Calculated properties

mBEEF gives AsGe₂Mg₂P₃ (space group No. 6) (remark: doubtful: it includes the strain energy of another functional's geometry) an E_f of -0.30 eV/atom. DFT-LDA gives InPd₂Zn (space group No. 194) an atomic volume of 16.4 A^3/atom. DFT (PBEsol) gives AlInO₇Zn₄ (space group No. 194) (ε_[11̄00] = -1.6%, uniaxial) a conduction-band effective mass of 0.23 m₀. TM gives N₄Nb₂VZr (space group No. 10) (spin polarization neglected) a mean density of states in a window of roughly ±0.4 eV centred on EF of 0.585 states/eV per atom. OFR2 predicts that Fe₂MnNi (space group No. 123) (under biaxial strain of -1.6% in the (001) plane) (remark: doubtful) has a net spin moment of 0.70 μB/atom. SevenNet-0 (machine-learned potential) predicts that AlAs₂GaIn₆N₆ (space group No. 8) has an atomic volume of 17.4 A^3/atom. hybrid DFT (HSE06) predicts that MgHf2O5 (space group Cmcm) has a calculated E_gap of 6.56 eV. PET-OMat-S (machine-learned potential) predicts that titanium monoantimonide (space group No. 198) has an atomic volume of 19.8 A^3/atom. As measured, TiSb (P63/mmc) has a volume of 22.91 Å³/atom (diffraction). PET-OMat-S (machine-learned potential) gives As₄Fe₆Mg (space group No. 187) a C44 of 78.67 GPa, a ν_VRH of 0.316, a longitudinal wave speed cL in a polycrystal of 5.757 km/s, a speed of sound (shear waves, polycrystal) of 2.986 km/s and a θD from elastic constants of 422.1 K. PET-OMat-S (machine-learned potential) gives W2Pt4Ni3 (space group C2/m) (-1.2% uniaxial strain along [100]) a strain energy per atom of 1.450 meV atom⁻¹ and a uniaxial stress σ (positive in tension) of -2.791 GPa. hybrid DFT (HSE06) predicts that AlPd₂ (space group No. 194) (remark: doubtful: it includes the strain energy of another functional's geometry) has an E_f of -0.95 eV/atom. RS-DDH predicts that AlBBaF₂O₃ (space group No. 176) has a calculated E_gap of 9.92 eV. Experimentally, AlBBaF2O3 (P-62c) has an optical gap of 7.52 eV (UV absorption edge). DFT-LDA gives Cu₂Hf₂In₂SSe₅ (space group No. 6) (under uniaxial strain of +3% in the [100] direction, other dimensions fixed) a calculated E_gap of 0.40 eV. MGGAC predicts that ordered Hf₀.₅Ti₀.₅Br₃ (space group No. 162) (remark: doubtful: the cells may be in different spin or electronic states, so their differences needn't come from the stated change) has a calculated E_gap of 0.00 eV. MS-B86bl predicts that RbKHgSb (space group F-43m) has an E_f of -0.21 eV/atom. r2SCAN+rVV10 predicts that boron phosphide (space group No. 194) (under biaxial strain of -0.75% in the (0001) plane) has a harmonic mean of the directional hole effective masses of 0.337 m₀, a strain energy per atom of 3.175 meV atom⁻¹ and a mean biaxial stress (tension positive) of -3.833 GPa. PET-OMat-S (machine-learned potential) gives PtSnZn₂ (space group No. 194) a C11 of 81.35 GPa, a C12 of 160.5 GPa, a C13 of 47.43 GPa, a C33 of 108.9 GPa and a C44 of 7.46 GPa. MS-B86bl predicts that Co₈Ga₄NbTa₃ (space group No. 221) (AFM, alternating (110) planes) has a calculated E_gap of 0.00 eV. MACE-MPA-0 (machine-learned potential) gives Hf₂InV (space group No. 123) an atomic volume of 19.8 A^3/atom. DFT-LDA predicts that GaLi₂Se₄Tl (space group No. 42) has a calculated E_gap of 0.59 eV. G0W0+BSE gives germane (space group No. 19) an absorption index k at 193 nm of 0.000. hybrid DFT (HSE06) predicts that AuBi₂Cu₄Ni₅ (space group No. 8) has a mean density of states in a window of roughly ±0.4 eV centred on EF of 0.375 states/eV per atom. DFT (PBEsol) gives Ge₃Ta₂Zr₂ (space group No. 12) a mean density of states in a window of roughly ±0.2 eV centred on EF of 0.436 states/eV per atom. MACE-MPA-0 (machine-learned potential) gives Ag₃Al₄Cu₆Rh₃ (space group No. 8) an atomic volume of 14.1 A^3/atom. DFT (PBEsol) predicts that SSeTi (space group No. 24) (ε_[010] = +1%, uniaxial) has a harmonic mean of the directional hole effective masses of 0.780 m₀, a strain energy per atom of 0.002 meV atom⁻¹ and a uniaxial stress σ (positive in tension) of 0.153 GPa. DFT (PBEsol) gives Cl₆MnSn (space group No. 149) (remark: not the ground state) a G_Hill of 18.70 GPa, a modulus of elasticity (Hill average) of 47.94 GPa, a C11 of 57.65 GPa, a C12 of 23.76 GPa, a C13 of 25.05 GPa and a C33 of 67.91 GPa. LAK gives AlPtSr (space group No. 198) (constrained to the SrPtGa lattice) a mean density of states in a window of roughly ±0.4 eV centred on EF of 0.472 states/eV per atom. SCAN predicts that beryllium oxide (space group No. 136) has a harmonic mean of the directional hole effective masses of 1.201 m₀ and a median optical excitation energy of 15.21 eV. DFT (PBEsol) gives AsGaRh₂ (space group No. 26) an E_f of -0.55 eV/atom. AM05 gives ordered CdS₀.₅Se₀.₅ (space group No. 123) an atomic volume of 21.2 A^3/atom. rev-vdW-DF2 gives MoSe₂Sn₃Te₆ (space group No. 156) an atomic volume of 28.0 A^3/atom. M08-HX predicts that Hg₃PbS₂Se₂ (space group No. 42) has a calculated E_gap of 3.44 eV.